{"compound": "YSc2InN4", "space_group": "I-4m2", "system": "biaxial ε_∥ = -2.4%, (001) plane", "method": "MACE-MPA-0 (machine-learned potential)", "volume per atom [Å³/atom]": 12}
{"compound": "Cs2BaZn2Se3S", "space_group": "Cm", "method": "PET-OMat-S (machine-learned potential)", "lowest q = 0 optical phonon frequency ν_opt (minus sign if imaginary) [cm^-1]": 37.16}
{"compound": "Ca2CN2I2", "space_group": "C2/m", "method": "r²SCAN", "average of the 3 shortest interatomic distances from the Ca site [Å]": 2.471}
{"compound": "Mn2PtGe", "space_group": "P4/mmm", "system": "-3.6% uniaxial strain along [100]", "method": "HSE", "remark": "without LO-TO splitting", "top zone-centre optical mode [cm^-1]": 246}
{"compound": "β-MoB", "space_group": "Cmcm", "system": "-0.5% biaxial strain in the (010) plane", "lab value": "unstrained MoB (I41/amd): volume 10.23 Å³/atom (diffraction)", "method": "OFR2", "volume per atom [Å³/atom]": 10}
{"compound": "VTiCN", "space_group": "I41md", "method": "SevenNet-l3i5 (machine-learned potential)", "bulk modulus B_0 [GPa]": 260}
{"compound": "Au2HgGeS2Te2", "space_group": "C2", "system": "at the lattice parameters of Ag2HgGeS2Te2", "method": "optPBE-vdW", "calculated minimum vertical band gap [eV]": 0.905}
{"compound": "Cu2ZnZrSe4", "space_group": "I-42m", "method": "r²SCAN", "remark": "without LO-TO splitting", "top zone-centre optical mode [cm^-1]": 263}
{"compound": "KBa2AgBr6", "space_group": "R3", "method": "MACE-MPA-0 (machine-learned potential)", "elastic stiffness c44 [GPa]": 5.32, "Poisson's ratio (Voigt–Reuss–Hill average)": 0.392, "aggregate compressional wave velocity V_P [km/s]": 2.591, "isotropic aggregate V_S [km/s]": 1.093, "Debye temperature derived from elastic moduli [K]": 107.4}
{"compound": "SrMgAgSn2", "space_group": "I-4m2", "method": "GGA-PBEsol", "lowest q = 0 optical phonon frequency ν_opt (minus sign if imaginary) [cm^-1]": 38.74, "ab-plane electron-phonon resistivity at 300 K [micro-ohm cm]": 12.57, "phonon-limited resistivity along the c axis at 300 K [micro-ohm cm]": 18.59, "electron-phonon coupling parameter": 0.211, "electronic MFP λ_e (T = 300 K) [nm]": 18.27}
{"compound": "Ag2ScF5", "space_group": "Immm", "system": "at the lattice parameters of Ag2AlF5", "method": "GGA-PBEsol", "lowest q = 0 optical phonon frequency ν_opt (minus sign if imaginary) [cm^-1]": -163.6, "⟨ε_∞⟩": 3.323, "zero-frequency electronic refractive index (directional average)": 1.823}
{"compound": "In2AuAg", "space_group": "Fm-3m", "method": "r²SCAN+SOC", "mean density of states in a window of roughly ±0.2 eV centred on E_F [states/eV per atom]": 0.381}
{"compound": "MgCuAl", "space_group": "Imma", "system": "pressure: 5 GPa", "method": "r²SCAN+D3(BJ)-ATM", "volume per atom [Å³/atom]": 15}
{"compound": "Y6Zn3AlGa2", "space_group": "Immm", "method": "r²SCAN", "remark": "without LO-TO splitting", "top zone-centre optical mode [cm^-1]": 257}
{"compound": "wurtzite CdSe", "space_group": "P63mc", "lab value": "volume 28.05 Å³/atom (diffraction)", "method": "r²SCAN", "volume per atom [Å³/atom]": 29}
{"compound": "CoNiCu2", "space_group": "I-4m2", "method": "GGA-PBEsol", "bulk modulus B_0 [GPa]": 198}
{"compound": "HfSe", "space_group": "P63/mmc", "method": "SOGGA11", "mean density of states in a window of roughly ±0.4 eV centred on E_F [states/eV per atom]": 0.345}
{"compound": "RuNi3Si2", "space_group": "P4mm", "method": "MACE-MPA-0 (machine-learned potential)", "heat of formation [eV/atom]": -0.5}
{"compound": "ZrSe2", "space_group": "R-3m", "system": "biaxial ε_∥ = +1.5%, (0001) plane", "method": "rev-vdW-DF2", "volume per atom [Å³/atom]": 27}
{"compound": "Ba4PBiO", "space_group": "I4mm", "method": "HSEsol", "lowest q = 0 optical phonon frequency ν_opt (minus sign if imaginary) [cm^-1]": 32.78}
{"compound": "Cs2CdZnF6", "space_group": "Fm-3m", "method": "r²SCAN", "lowest q = 0 optical phonon frequency ν_opt (minus sign if imaginary) [cm^-1]": 84.24}
{"compound": "Cu2ZnPbSe4", "space_group": "I-4", "system": "pressure: 6 GPa", "method": "PET-OMat-S (machine-learned potential)", "remark": "without LO-TO splitting", "top zone-centre optical mode [cm^-1]": 239}
{"compound": "Hf2In2N", "space_group": "R-3m", "system": "on the lattice of Ti2In2N", "method": "GGA-PBEsol", "mean density of states in a window of roughly ±0.2 eV centred on E_F [states/eV per atom]": 0.372, "directionally averaged bare plasma frequency [eV]": 4.799, "in-plane Drude plasma frequency [eV]": 5.238, "Drude ħω_p (c-axis component) [eV]": 3.769, "directionally averaged resistivity–mean free path product [10⁻¹⁶ Ω m²]": 14.37, "basal-plane resistivity scaling figure of merit (ρ_0λ) [10⁻¹⁶ Ω m²]": 13.20}
{"compound": "TaFeIrAl", "space_group": "F-43m", "method": "r²SCAN", "remark": "without LO-TO splitting", "top zone-centre optical mode [cm^-1]": 304}
{"compound": "AlGaSe5", "space_group": "I-4", "system": "at 1 GPa", "method": "PET-OMAD-S (machine-learned potential)", "volume per atom [Å³/atom]": 23}
{"compound": "NbSi3C4", "space_group": "Cm", "method": "GFN1-xTB (tight binding)", "volume per atom [Å³/atom]": 12}
{"compound": "Sc3Au", "space_group": "Pm-3n", "method": "HSE", "calculated band gap [eV]": 0.0}
{"compound": "beta-V2O5", "space_group": "P21/m", "system": "+2.4% uniaxial strain along [100]", "method": "rVV10", "lowest q = 0 optical phonon frequency ν_opt (minus sign if imaginary) [cm^-1]": 81.82}
{"compound": "Sc2GaP", "space_group": "Cmcm", "method": "GGA-PBEsol", "remark": "without LO-TO splitting", "top zone-centre optical mode [cm^-1]": 377}
{"compound": "WP4", "space_group": "C2/c", "method": "HSE", "mean density of states in a window of roughly ±0.2 eV centred on E_F [states/eV per atom]": 0.036}
{"compound": "MnPd2", "space_group": "C2/m", "lab value": "MnPd2 (orthorhombic, Pnma): ordered moment 4 μB (powder, for Mn, sample with 32 at% Mn, neutron diffraction)", "method": "r²SCAN+rVV10", "remark": "not the ground state", "mean density of states in a window of roughly ±0.2 eV centred on E_F [states/eV per atom]": 0.372, "spin polarization near the Fermi level [%]": -24.30, "largest single-site spin moment (m_max) [μ_B]": 4.235}
{"compound": "GaIn3As4", "space_group": "P-3m1", "system": "+4.5% shear strain between [1-100] and [0001]", "method": "r²SCAN", "strain energy [meV atom⁻¹]": 2.280, "shear stress [GPa]": 0.693}